Calculated properties

| compound | symmetry | system | observed | method | result |
|---|---|---|---|---|---|
| PdCdSi | Fmmm | at 3 GPa | - | GGA-PBEsol | length of lattice vector a 5.427 Å; unit-cell parameter b 7.855 Å; c 9.166 Å; volumetric mass density 8.394 g/cm3; mean distance to the closest neighbouring atom 2.620 Å; minimum distance from Pd to its nearest neighbors 2.578 Å |
| rhombohedral BiTlSe2 | R-3m | - | a = 4.24, c = 22.33 Å (rhombohedral, hexagonal axes) | GGA-PBEsol | length of lattice vector a 4.240 Å; c 22.18 Å; volumetric mass density 8.240 g/cm3; mean distance to the closest neighbouring atom 3.011 Å; minimum distance from Tl to its nearest neighbors 3.193 Å; maximum distance from Tl to its first-shell neighbors 3.193 Å |
| hexagonal Cs3B2V3O12 | P-62m | - | - | PBE+U | length of lattice vector a 8.781 Å; c 3.856 Å |
| rutile TiO2 | P4_2/mnm | - | a = 4.594 Å (rutile), density = 4.1 g/cm³ (rutile, powder) | GGA-PBEsol | length of lattice vector a 4.594 Å; c 2.943 Å; volumetric mass density 4.271 g/cm3; mean distance to the closest neighbouring atom 1.944 Å; shortest Ti–X distance (X any atom) 1.944 Å |
| hexagonal Sn6SiO8 | P6_3mc | - | a = 7.374, c = 11.96 Å (diffraction) | GGA-PBEsol | length of lattice vector a 7.263 Å; c 11.79 Å; volumetric mass density 5.356 g/cm3; mean distance to the closest neighbouring atom 1.942 Å |
| Nb2AsP | Imm2 | +1% uniaxial strain along [001] | - | GGA-PBE | length of lattice vector a 3.393 Å; unit-cell parameter b 10.24 Å; c 11.71 Å; volumetric mass density 7.145 g/cm3; mean distance to the closest neighbouring atom 2.577 Å; minimum distance from As to its nearest neighbors 2.580 Å |
| AgCrS2 | R3m | -4.5% biaxial strain in the (0001) plane | unstrained AgCrS2 (trigonal layered R3m): a = 3.499, c = 20.549 Å (ceramic, 300 K, powder XRD) | GGA-PBEsol | length of lattice vector a 3.318 Å; c 20.73 Å; volumetric mass density 5.643 g/cm3; mean distance to the closest neighbouring atom 2.347 Å; minimum distance from S to its nearest neighbors 2.316 Å; maximum distance from S to its first-shell neighbors 2.651 Å |
| monoclinic VNbO5 | Cm | at p = 12 GPa | - | GGA-PBEsol | length of lattice vector a 12.10 Å; unit-cell parameter b 3.627 Å; c 3.844 Å; volumetric mass density 4.410 g/cm3; mean distance to the closest neighbouring atom 1.756 Å; minimum distance from O to its nearest neighbors 1.606 Å |
| orthorhombic MoZrSiGe | Pmmm | - | - | r2SCAN meta-GGA | length of lattice vector a 3.535 Å; unit-cell parameter b 4.000 Å; c 4.689 Å; volumetric mass density 7.210 g/cm3; mean distance to the closest neighbouring atom 2.669 Å; minimum distance from Mo to its nearest neighbors 2.669 Å |
| monoclinic NbAl2SbO8 | Cm | - | - | r2SCAN meta-GGA | length of lattice vector a 12.10 Å; unit-cell parameter b 3.798 Å; c 6.424 Å; volumetric mass density 4.673 g/cm3; mean distance to the closest neighbouring atom 1.855 Å; ∠(a, c) of the conventional cell 107.3 degrees |
| Zr3Ag4Ge2 | P-62m | -3% biaxial strain in the (0001) plane | - | GGA-PBE | length of lattice vector a 6.734 Å; c 4.243 Å; volumetric mass density 8.473 g/cm3; mean distance to the closest neighbouring atom 2.682 Å; minimum distance from Ge to its nearest neighbors 2.565 Å; maximum distance from Ge to its first-shell neighbors 2.921 Å |
| rhombohedral IrCdSr3O6 | R-3c | +1.6% isotropic strain within the (0001) plane | unstrained IrCdSr3O6 (R-3c): a = 9.657 Å (powder) | DFT-LDA | length of lattice vector a 9.560 Å; c 11.46 Å; volumetric mass density 7.291 g/cm3; mean distance to the closest neighbouring atom 2.168 Å; minimum distance from O to its nearest neighbors 2.008 Å; maximum distance from O to its first-shell neighbors 2.008 Å |
| orthorhombic Ni3Fe2Mn | Pmmm | -0.75% isotropic strain within the (100) plane | - | GGA-PBEsol | length of lattice vector a 2.460 Å; unit-cell parameter b 3.521 Å; c 7.318 Å; volumetric mass density 8.979 g/cm3; mean distance to the closest neighbouring atom 2.436 Å; minimum distance from Mn to its nearest neighbors 2.443 Å |
| trigonal Sn4SiGe3 | P3m1 | +3% isotropic strain within the (0001) plane | - | GGA-PBEsol | length of lattice vector a 4.414 Å; c 13.93 Å; volumetric mass density 5.091 g/cm3; mean distance to the closest neighbouring atom 2.593 Å; minimum distance from Ge to its nearest neighbors 2.466 Å; maximum distance from Ge to its first-shell neighbors 2.681 Å |
| tetragonal AgCsF3 | I4/mcm | +0.8% isotropic strain within the (001) plane | unstrained AgCsF3 (tetragonal distorted perovskite, I4/mcm): a = 6.489, c = 8.52 Å | r2SCAN meta-GGA | length of lattice vector a 6.385 Å; c 8.666 Å; volumetric mass density 5.599 g/cm3; mean distance to the closest neighbouring atom 2.317 Å; minimum distance from Cs to its nearest neighbors 3.133 Å; maximum distance from Cs to its first-shell neighbors 3.192 Å |
| Co2RuO4 | Imma | -1% uniaxial strain along [010] | - | GGA-PBE | length of lattice vector a 5.572 Å; unit-cell parameter b 5.897 Å; c 8.657 Å; volumetric mass density 6.606 g/cm3; mean distance to the closest neighbouring atom 1.954 Å; minimum distance from Co to its nearest neighbors 1.937 Å |
| orthorhombic PdLi2P2O7 | Imma | +0.75% uniaxial deformation along [100] | PdLi2P2O7 (Imma): a = 12.586, b = 7.495, c = 5.812 Å (powder XRD, on the paper's own axes) | GGA-PBE | length of lattice vector a 6.554 Å; unit-cell parameter b 13.15 Å; c 7.275 Å; volumetric mass density 3.116 g/cm3; mean distance to the closest neighbouring atom 1.656 Å; minimum distance from Li to its nearest neighbors 1.974 Å |
| orthorhombic ZrHfO4 | Pmmn | +1% uniaxial deformation along [100] | - | DFT-LDA | length of lattice vector a 3.580 Å; unit-cell parameter b 3.525 Å; c 10.18 Å; volumetric mass density 8.628 g/cm3; mean distance to the closest neighbouring atom 2.063 Å; minimum distance from Zr to its nearest neighbors 2.064 Å |
| tetragonal HgBr | I4/mmm | - | a = 4.65, c = 11.1 Å (tetragonal, single crystal), density = 7.51 g/cm³ | r²SCAN+D3(BJ) | length of lattice vector a 4.641 Å; c 11.29 Å; volumetric mass density 7.661 g/cm3; mean distance to the closest neighbouring atom 2.589 Å |
| layered LiCoO2 | R-3m | +2% biaxial strain in the (0001) plane | unstrained LiCoO2 (HT-LCO, layered, R-3m): a = 2.816, c = 14.08 Å; unstrained LiCoO2 (layered rhombohedral, R-3m): density = 5.05 g/cm³ | GGA-PBE | length of lattice vector a 2.905 Å; c 13.84 Å; volumetric mass density 4.820 g/cm3; mean distance to the closest neighbouring atom 1.995 Å; minimum distance from O to its nearest neighbors 1.949 Å; maximum distance from O to its first-shell neighbors 2.130 Å |
| cubic Co7TbO12 | Im-3 | - | - | PBE+U | length of lattice vector a 7.165 Å |
| rhombohedral Al2Ag2Co | R-3m | treated as non-magnetic | - | GGA-PBE | length of lattice vector a 2.864 Å; c 32.16 Å; volumetric mass density 7.166 g/cm3; mean distance to the closest neighbouring atom 2.603 Å |
| trigonal Al2PAs | P3m1 | +1% uniaxial deformation along [11-20] | - | DFT-LDA | length of lattice vector a 3.911 Å; c 19.12 Å; volumetric mass density 3.124 g/cm3; mean distance to the closest neighbouring atom 2.378 Å; minimum distance from As to its nearest neighbors 2.413 Å; maximum distance from As to its first-shell neighbors 2.435 Å |
| NiSi | Pmmn | - | a = 3.021 Å (synchrotron powder XRD, on the paper's own axes); NiSi (B31 (MnP type), Pnma): density = 5.86 g/cm³ | r2SCAN meta-GGA | length of lattice vector a 2.948 Å; unit-cell parameter b 3.284 Å; c 4.671 Å; volumetric mass density 6.374 g/cm3; mean distance to the closest neighbouring atom 2.335 Å |